Calculated properties

Formula, Symmetry, System, Functional, Remark, Result, measured
MgHgO2, R-3m, -, r2SCAN+rVV10, -, density 9.14 g/cm³; energy above competing phases 159 meV/atom; cohesive energy 3.64 eV/atom, -
Y2AsO, Pmmn, -, r²SCAN, -, density 5.32 g/cm³; energy above competing phases 44 meV/atom; cohesive energy 5.96 eV/atom; states at Fermi level 0.33 per eV per atom, -
(0001)-oriented μ-Ta7Fe6 surface, -, -, r²SCAN, "on the Ta side of (0001), next to Ta", barrier to splitting adsorbed H2O in r2SCAN 0.30 eV; energy of H2O's fragments side by side in r2SCAN -2.49 eV; transition-state energy for splitting H2O in r2SCAN -0.625 eV, -
Tm2TiO5, Pnma, -, r²SCAN, 4f moments left out, net moment 0.00 μB/atom, -
Ba2Ca2Al15, R-3m, -, PBEsol, -, volume 20.6 Å³/atom, -
CaNi5As2, Immm, -, r²SCAN, -, shear modulus 58 GPa; Young's modulus 152 GPa, -
(210)-oriented YPtSi surface, Pnma, -, r²SCAN, -, work function 3.79 eV, -
stannite Cu2BeSnS4, -, -, r2SCAN+rVV10, -, energy of formation -0.62 eV/atom, -
Sr3Al8, Immm, -, r²SCAN, -, theoretical band gap 0.00 eV, -
LiMg4Sc(PO4)4, P-1, -, r²SCAN, -, density 2.70 g/cm³; energy above competing phases 45 meV/atom; cohesive energy 5.61 eV/atom, -
(213)-oriented Sc5TlGa2 surface, I4/mcm, -, r²SCAN, -, surface energy 1.35 J/m2, -
(023)-oriented Hf4GaN2 surface, Cmcm, -, r²SCAN, -, work function 3.55 eV, -
HfTa5Mo6, Immm, dilute solid solution of germanium, PBEsol, -, heat of solution of Ge -0.64 eV; heat of solution of Ge at saturation 1.51 eV; change of volume by one atom of Ge 0.3 Å³, -
LuCo3NiB, Cmmm, -, r2SCAN+rVV10, -, elongation of the equilibrium shape 1.02; flatness of the equilibrium shape 1.011; share of the equilibrium shape on its main form of face 21 %; mean surface energy of the equilibrium shape 2.60 J/m²; formation energy of a 5 nm particle -0.074 eV per atom; sphericity of the equilibrium shape 0.97, -
(013)-oriented Ni8ZnSi2 surface, Immm, spin-restricted, r²SCAN, -, surface energy 2.22 J/m2, -
FeCo2Ge2, Pmma, -, r²SCAN, the magnetic order is undecided, net moment 0.73 μB/atom, -
Cd2OTe, I-42d, Cl atom occupying a Te lattice site (ClTe), a hydrogen-like model (on r2SCAN's band mass), a hydrogen-like estimate, "defect's donor level, below the conduction-band bottom 0.01 eV; defect's deepest level, from the nearer band edge 0.01 eV", -
DyNiGe2, Cmcm, -, r²SCAN, -, volume 17.4 Å³/atom, "DyNiGe2 (Immm): volume = 18.22 Å³/atom (293 K, diffraction)"
(01-15)-oriented Ca3Cu2Al7 surface, R-3m, -, r²SCAN, -, work function 3.44 eV, -
Cs24Cr7O24(AsO4), P1, -, r²SCAN, -, shear modulus 13 GPa; Young's modulus 34 GPa, -
indium monosulfide, Pnnm, Ni atom occupying an In lattice site (NiIn), "r2SCAN, against HSE06's band edges", -, "defect's donor level, below the conduction-band bottom 1.58 eV; defect's acceptor level, above the valence-band top 0.72 eV; defect's deepest level, from the nearer band edge 0.72 eV", -
BaPd2Al3, Cmcm, -, r2SCAN+rVV10, -, bulk modulus 91 GPa, -
YAl, Cmcm, -, r2SCAN+rVV10, -, bulk modulus 63 GPa, -
(10-10)-oriented Ho2RuIr3 surface, P63/mmc, -, r²SCAN, -, adsorption energy of O by r2SCAN -2.33 eV; adsorption energy of CO by r2SCAN -3.23 eV; adsorption energy of O less that of CO by r2SCAN 0.895 eV, -